{"formula": "InSb3N2As2", "sg": "P3m1, No. 156", "xc": "r2SCAN+SOC", "E_form [eV atom⁻¹]": 0.39}
{"formula": "Ba4Pt2ZnCuSb4", "sg": "Imm2, No. 44", "xc": "vdW-DF-C09", "remark": "doubtful: it includes the strain energy of another functional's geometry", "E_form [eV atom⁻¹]": -0.83}
{"formula": "Al3ScO6", "sg": "R-3, No. 148", "xc": "evGW0@r2SCAN", "theoretical lowest direct band-gap energy E_dir [eV]": 7.124}
{"formula": "KTlSn2Br6", "sg": "R3, No. 146", "xc": "PET-OMat-S (machine-learned potential)", "volume per atom [Å³ per atom]": 39.6}
{"formula": "Ti2TaMo3", "sg": "Cmmm", "case": "+2% uniaxial strain along [100]", "xc": "HISS", "remark": "without LO-TO splitting", "highest Γ-point phonon frequency [cm^-1]": 281}
{"formula": "HgCd3Te4", "sg": "Amm2, No. 38", "xc": "Stillinger-Weber (force field)", "volume per atom [Å³ per atom]": 33.9}
{"formula": "Sb2O3", "sg": "P21/c, No. 14", "case": "biaxially strained by -3.6% in the (010) plane, cell otherwise fixed", "xc": "r2SCAN+D3(BJ)", "remark": "doubtful: it relaxed to a cell whose proportions differ from the given one's by over 8%", "theoretical lowest direct band-gap energy E_dir [eV]": 2.827, "expt.": "Sb2O3 (Pccn): optical gap = 3.32 eV (taking the transition as direct, at an unstated temperature, by diffuse reflectance, on a powder)"}
{"formula": "Ba2Ag5BiSe2S4", "sg": "C2/m, No. 12", "xc": "optB86b-vdW", "remark": "doubtful: it includes the strain energy of another functional's geometry", "E_mix (ref. Ba2Ag5BiS6 and Ba2Ag5BiSe6, both C2/m) [meV/atom]": 3.83}
{"formula": "GaAl3PN2As", "sg": "Pm, No. 6", "xc": "GGA-PBEsol", "highest Gamma-point phonon wavenumber of the calculated cell [cm^-1]": 682.2, "E_mix (ref. GaAl3N3As and GaAl3P3As, both Pm) [meV/atom]": 5.543}
{"formula": "SrAuPdSi2", "sg": "I-4m2, No. 119", "xc": "PET-OMAD-S (machine-learned potential)", "incompressibility [GPa]": 99}
{"formula": "AlIn3P2AsSb", "sg": "P1, No. 1", "xc": "HSE", "unit-cell edge length a [Å]": 6.007, "lattice parameter b [Å]": 6.012, "unit-cell parameter c [Å]": 7.307, "calculated density [g/cm^3]": 4.848, "mean NN distance [Å]": 2.497, "shortest As–neighbor distance in the first coordination shell [Å]": 2.491}
{"formula": "Ba3In2As3P", "sg": "C2", "xc": "DFT-LDA", "theoretical energy gap [eV]": 0.65}
{"formula": "NaInSTe", "sg": "Cc, No. 9", "xc": "HSE", "theoretical lowest direct band-gap energy E_dir [eV]": 2.390}
{"formula": "TiCo4Cu3", "sg": "I4/mmm, No. 139", "xc": "optB88-vdW", "remark": "doubtful: it includes the strain energy of another functional's geometry", "E_form [eV atom⁻¹]": 0.03}
{"formula": "Hf4CN2", "sg": "I-4m2, No. 119", "xc": "GGA-PBEsol", "incompressibility [GPa]": 229}
{"formula": "Li2ScAlO4", "sg": "I-42m, No. 121", "xc": "r²SCAN", "calculated density [g/cm^3]": 2.872, "mean NN distance [Å]": 1.849, "unit-cell edge length a [Å]": 4.553, "unit-cell parameter c [Å]": 8.358, "mean bond length between the Sc site and its 8 nearest neighbours [Å]": 2.546}